{"formula": "fluorite-type SrCl2", "sg": "Fm-3m", "experiment": "volume = 28.23 Å³/atom (diffraction)", "xc": "GGA-PBEsol", "average volume per atom [Å3/atom]": 27.5}
{"formula": "Cu2CaSiS4", "sg": "I-42m", "case": "+1.6% [100] uniaxial strain", "xc": "r2SCAN+D3(BJ)", "strain energy per atom [meV per atom]": 0.662, "uniaxial stress (tension positive) [GPa]": 0.703}
{"formula": "Zn2Cd3MgSe6", "sg": "P3m1", "xc": "r²SCAN", "average volume per atom [Å3/atom]": 26.3}
{"formula": "Al3ScN4", "sg": "Pm", "case": "(100)-plane biaxial strain: +3%", "xc": "r²SCAN", "strain energy per atom [meV per atom]": 20.09, "⟨σ∥⟩ (tension positive) [GPa]": 9.099}
{"formula": "platinum ditelluride", "sg": "P-3m1", "case": "+1.5% shear, axes [1-100] and [11-20]", "xc": "r²SCAN", "remark": "without LO-TO splitting", "highest Γ-point phonon frequency [cm-1]": 170}
{"formula": "Ga2NAs", "sg": "P3m1", "xc": "N12", "average volume per atom [Å3/atom]": 16.5}
{"formula": "Cu2MgSiS4", "sg": "I-42m", "xc": "mBEEF", "conduction-band effective mass [mₑ]": 0.30}
{"formula": "Ni4PdSc", "sg": "F-43m", "xc": "r2SCAN+rVV10", "average volume per atom [Å3/atom]": 12.4}
{"formula": "YAgS2", "sg": "P2/m", "xc": "r²SCAN", "remark": "without LO-TO splitting", "highest Γ-point phonon frequency [cm-1]": 318}
{"formula": "Cu2ZnBr4", "sg": "P-42m", "xc": "GFN1-xTB (tight binding)", "bulk modulus K [GPa]": 23}
{"formula": "CdHOBr", "sg": "P63mc", "xc": "vdW-DF2", "average volume per atom [Å3/atom]": 18.2}
{"formula": "PtNbS3Se", "sg": "P3m1", "xc": "rVV10+SOC", "D(E) averaged from about 0.2 eV below to about 0.2 eV above EF [states/eV per atom]": 0.741}
{"formula": "BaLi2Se2", "sg": "P-3m1", "xc": "PBE0", "calculated E_gap [eV]": 4.19}
{"formula": "AlMoTi2C2", "sg": "P3m1", "xc": "LDA", "D(E) averaged from about 0.4 eV below to about 0.4 eV above EF [states/eV per atom]": 0.382}
{"formula": "CuZr2As4", "sg": "P-4m2", "case": "+1.5% (001) biaxial strain, out-of-plane dimension fixed", "xc": "LDA", "D(E) averaged from about 0.2 eV below to about 0.2 eV above EF [states/eV per atom]": 0.263, "strain energy per atom [meV per atom]": 7.170, "⟨σ∥⟩ (tension positive) [GPa]": 4.232}
{"formula": "HgBeMg2Te4", "sg": "P-42m", "xc": "HSE", "average volume per atom [Å3/atom]": 30.9}
{"formula": "Cu2GeS2Se", "sg": "Imm2", "case": "+0.5% biaxial strain in the (001) plane", "xc": "r²SCAN", "D(E) averaged from about 0.2 eV below to about 0.2 eV above EF [states/eV per atom]": 0.042, "strain energy per atom [meV per atom]": 0.291, "⟨σ∥⟩ (tension positive) [GPa]": 0.470}
{"formula": "YLaAg", "sg": "Cmcm", "case": "constrained to the MgLaY lattice", "xc": "HSE", "D(E) averaged from about 0.2 eV below to about 0.2 eV above EF [states/eV per atom]": 0.999}
{"formula": "Ga4SrBa3Si4", "sg": "P-6m2", "xc": "WC", "D(E) averaged from about 0.4 eV below to about 0.4 eV above EF [states/eV per atom]": 0.455}
{"formula": "Au5Ca", "sg": "F-43m", "xc": "HSE", "enthalpy of formation [eV/atom]": -0.41}
{"formula": "CuNiTiSi2", "sg": "I-4m2", "case": "constrained to the ZrNiCuSi2 lattice", "xc": "HSE", "D(E) averaged from about 0.2 eV below to about 0.2 eV above EF [states/eV per atom]": 0.274}
{"formula": "Ni2W3", "sg": "C2/m", "xc": "EAM (force field)", "average volume per atom [Å3/atom]": 14.5}
{"formula": "rhombohedral perovskite potassium niobate", "case": "(11-20)-plane biaxial strain: -2%", "xc": "r²SCAN", "strain energy per atom [meV per atom]": 8.594, "⟨σ∥⟩ (tension positive) [GPa]": -5.540}
{"formula": "InAl3PSb3", "sg": "R3m", "xc": "OFR2", "directional harmonic mean hole mass ⟨1/mh*⟩⁻¹ [mₑ]": 0.185}
{"formula": "wurtzite boron arsenide", "case": "at p = 16 GPa", "experiment": "BAs (F-43m) at ambient pressure: thermal conductivity = 1160 W/(m K) (295 K, time-domain thermoreflectance); BAs (zincblende, F-43m) at ambient pressure: thermal conductivity = 11.4 W/(cm K), thermal conductivity = 1300 W/(m K) (single crystal, 298 K)", "xc": "GGA-PBEsol", "minimum optical phonon frequency ω_min at the Γ point (imaginary modes negative) [cm-1]": 124.6, "ε∞ (isotropic average)": 9.445, "average κL at room temperature [W m-1 K-1]": 989.9, "lattice thermal conductivity perpendicular to the c axis at room temperature [W m-1 K-1]": 1047, "c-axis lattice thermal conductivity at room temperature [W m-1 K-1]": 874.7, "average lattice thermal conductivity of the isotopically pure crystal at room temperature [W m-1 K-1]": 1104}
{"formula": "KNa2As", "sg": "Pmmn", "xc": "HSE", "calculated E_gap [eV]": 0.60}
{"formula": "W3Mo", "sg": "Immm", "case": "+2% (010) biaxial strain, out-of-plane dimension fixed", "xc": "EAM (force field)", "remark": "without LO-TO splitting", "highest Γ-point phonon frequency [cm-1]": 236}
{"formula": "WNa3O3F3", "sg": "R3", "xc": "GGA-PBEsol", "conduction-band effective mass [mₑ]": 2.40}
{"formula": "Sb3AlNAs3", "sg": "Cm", "case": "-3% biaxial strain in the (001) plane", "xc": "r²SCAN", "remark": "doubtful: it relaxed to a cell whose proportions differ from the given one's by over 8%", "average volume per atom [Å3/atom]": 24.9}
{"formula": "PbCoFeCr", "sg": "F-43m", "xc": "GGA-PBEsol", "bulk modulus K [GPa]": 179}
{"formula": "TiCo2Ga", "sg": "Fm-3m", "xc": "SevenNet-l3i5 (machine-learned potential)", "minimum optical phonon frequency ω_min at the Γ point (imaginary modes negative) [cm-1]": 134.6}
{"formula": "Ga7P2As5", "sg": "R3m", "xc": "PET-OMAD-S (machine-learned potential)", "remark": "without LO-TO splitting", "highest Γ-point phonon frequency [cm-1]": 356}